Calculated properties

Fe3Mn (space group Pm-3n); r2SCAN; magnetization M 2.83 Bohr magnetons per atom
Cu2GeO4 (space group C2/c), +1.2% strain applied along the [100] axis; r²SCAN+D3(BJ); magnetization M 0.00 Bohr magnetons per atom
CrWPt8Pd2 (space group Fmmm); LDA; magnetization M 0.11 Bohr magnetons per atom
gamma′-trinickel aluminide; optB86b-vdW+SOC; magnetization M 0.17 Bohr magnetons per atom [lab value: saturation moment per atom = 0.0575 μB (L12)]
C15 NdPt2; r2SCAN; magnetization M 1.17 Bohr magnetons per atom [lab value: saturation moment per atom = 0.703 μB]
Ba2LaO6Ru (space group R-3), +2% strain applied along the [0001] axis; PBEsol (remark: not the ground state); magnetization M 0.30 Bohr magnetons per atom
FeMn2Si3 (space group Cmmm); HSE06; magnetization M 1.08 Bohr magnetons per atom
Co2Si4VWZr2 (space group C222); r²SCAN+rVV10; magnetization M 0.48 Bohr magnetons per atom
Ni3Pt (space group R-3m), strained +3% in shear between [1-100] and [0001]; HSE06 (remark: doubtful: the cell isn't fully relaxed); magnetization M 0.77 Bohr magnetons per atom [lab value: unstrained Ni0.75Pt0.25 (alloy): saturation moment per atom = 0.44 μB]
Co3Ni2Pd (space group P-6m2), biaxial ε∥ = -1%, (11-20) plane; HISS (remark: doubtful: the cell isn't fully relaxed); magnetization M 1.33 Bohr magnetons per atom
Gd3K2RbS6 (space group C2/m); PBEsol+SOC; magnetization M 1.74 Bohr magnetons per atom
GdInTm (space group P63/mmc); HSE06; magnetization M 2.69 Bohr magnetons per atom
PtNi5 (space group P-6m2), +0.75% biaxial strain in the (0001) plane; HSEsol; magnetization M 0.95 Bohr magnetons per atom
RuRh2In (space group Fm-3m); LDA; magnetization M 0.56 Bohr magnetons per atom
Bi3CoMn3Ru5 (space group Imm2); PBEsol; magnetization M 1.09 Bohr magnetons per atom
BCo2Ga2La (space group P4/mmm); optB88-vdW; magnetization M 0.21 Bohr magnetons per atom
F4MoN2 (space group P-1), -1.6% strain applied along the [100] axis; LDA; magnetization M 0.29 Bohr magnetons per atom
Ba3CoO6 (space group C2/m); r²SCAN+rVV10; magnetization M 0.30 Bohr magnetons per atom
Ti3Co2Cu (space group P4/mmm), +3% biaxial strain in the (001) plane; r2SCAN (remark: doubtful); magnetization M 0.16 Bohr magnetons per atom
Co2GaMg3 (space group P4/mmm); PBEsol+SOC (remark: doubtful: the run may have ended in a false, metastable or unconverged electronic or spin state); magnetization M 0.00 Bohr magnetons per atom
Co2MnNiB2 (space group Fmm2); MN15-L (remark: doubtful); magnetization M 0.22 Bohr magnetons per atom
BrI5MnRb2 (space group I4mm); HSE06; magnetization M 0.33 Bohr magnetons per atom
Au5Cr2Ir (space group I4/mmm); r2SCAN; magnetization M 1.02 Bohr magnetons per atom
Fe2V (space group I4/mmm); BLYP (remark: doubtful); magnetization M 1.08 Bohr magnetons per atom
ScMn2Si2 (space group I4/mmm); PBEsol; magnetization M 0.67 Bohr magnetons per atom
AlB2-type chromium diboride; OFR2; magnetization M 0.58 Bohr magnetons per atom
Fe2GaNi2 (space group R-3m); HSE12s; magnetization M 1.68 Bohr magnetons per atom
CoKO2 (space group P4/nmm), biaxial ε∥ = -2%, (001) plane; HSE06 (remark: not the ground state); magnetization M 1.00 Bohr magnetons per atom
Ge2NiF6 (space group P-3); MS1; magnetization M 0.22 Bohr magnetons per atom
Pd5V (space group Cmmm); r2SCAN; magnetization M 0.23 Bohr magnetons per atom
XA-type CoFe2Si; SCAN; magnetization M 1.26 Bohr magnetons per atom [lab value: saturation moment per atom = 1.248 μB (inverse Heusler Xa (Hg2CuTi type))]
NiWO4 (space group P2/c); PBEsol0 (remark: not the ground state); magnetization M 0.33 Bohr magnetons per atom